DFT results

Within HSE06 with spin-orbit coupling, RbAuI3 (rubidium gold iodide) (space group C2/m) (on the r2SCAN+rVV10 structure) is found to have a computed minimum direct band gap of 0.91 eV.
Within rVV10, cotunnite-type strontium hydride is found to have a lattice parameter a of 6.340 angstrom, a b-axis lattice constant of 3.837 angstrom and a c lattice constant of 7.305 angstrom. Experiment gives it a = 6.382, b = 3.874, c = 7.322 Å (powder X-ray diffraction, on the paper's own axes).
Within hybrid DFT (HSE06), Na3Li(SO4)2·6H2O (space group R3c) is found to have a lattice parameter a of 8.459 angstrom and a c lattice constant of 30.341 angstrom. In experiments on it, a = 8.44, c = 30.19 Å.
Within vdW-DF3-opt2, wurtzite InN (space group P63mc) is found to have a volume per atom of 15.7 Å³/atom. Experiment gives it a volume of 15.39 Å³/atom (diffraction).
Zn3P2S8 (space group P-4n2) was studied in r²SCAN+D4, where its formation enthalpy equals -0.59 eV/atom.
Within DFT (PBEsol), β-lithium gallate (remark: of the electrons alone, at long wavelengths) is found to have an index of refraction (n) of 1.83 and a n_max − n_min of 0.0358. As measured, it has a refractive index of 1.7626 (single crystal, at 580 nm, middle principal value).
Sr2SnSe5 (space group P21212) was studied in vdW-DF2, where its volume per atom equals 30.2 Å³/atom. In the lab, it shows a volume of 26.77 Å³/atom (293 K, diffraction).
Within r²SCAN0, NaInSe2 (sodium indium selenide) (space group R-3m) is found to have a lattice parameter a of 3.975 angstrom and a c lattice constant of 20.799 angstrom. Experiment gives it a = 3.972, c = 20.89 Å (powder, X-ray diffraction).